DFT-PBEsol gives beta-NaFeO2-type lithium thioindate (remark: without LO-TO splitting) a highest optical phonon frequency at Γ of 382 cm⁻¹. Measurements on it find a highest zone-centre phonon of 400.4 cm⁻¹ (single crystal, polarized infrared reflectivity fit).
DFT-PBE gives PdCo<sub>3</sub>SiGe (space group Pm, monoclinic) a mass density of 8.739 g/cc, a mean distance to the closest neighbouring atom of 2.363 Å, a unit-cell parameter a of 5.206 Å, a cell length b of 3.807 Å, a unit-cell parameter c of 7.361 Å and a cell angle beta (conventional cell) of 90.11 degrees.
DFT-PBE predicts that Ca<sub>2</sub>OsLiO<sub>6</sub> (space group Fm-3m, cubic) (3 GPa) has a unit-cell parameter a of 7.648 Å, a mass density of 5.543 g/cc, a mean distance to the closest neighbouring atom of 2.048 Å, a shortest Ca nearest-neighbour distance of 2.704 Å, a distance from calcium to the furthest atom in its first coordination sphere of 2.704 Å and a change in cell volume of -2.710 %.
PBE+SOC gives an atomically thin sheet of MoWSe<sub>4</sub> (biaxial strain ε<sub>∥</sub> = +0.5%) a conduction-band effective mass of 0.46 mₑ.
DFT-PBEsol gives YSc2N3 (space group Immm) (+1% uniaxial strain along [100]) a lowest ω<sub>opt</sub>(Γ) (< 0 if imaginary) of 127.3 cm⁻¹.
r2SCAN+D3(BJ) predicts that NbIr<sub>2</sub>BiS<sub>8</sub> (space group Pmn2<sub>1</sub>, orthorhombic) (-1% (001) biaxial strain) has a distance from sulfur to the furthest atom in its first coordination sphere of 2.626 Å and a lattice strain perpendicular to the (001) planes of 0.850 %.
DFT-PBEsol gives Ga2InN3 (space group R3) (+0.8% uniaxial strain along [0001]) an atomic volume of 13 Å³ per atom.
DFT-PBE predicts that NbRuCo2 (space group Pmm2) (+1% uniaxial strain along [100]) has an atomic volume of 13 Å³ per atom.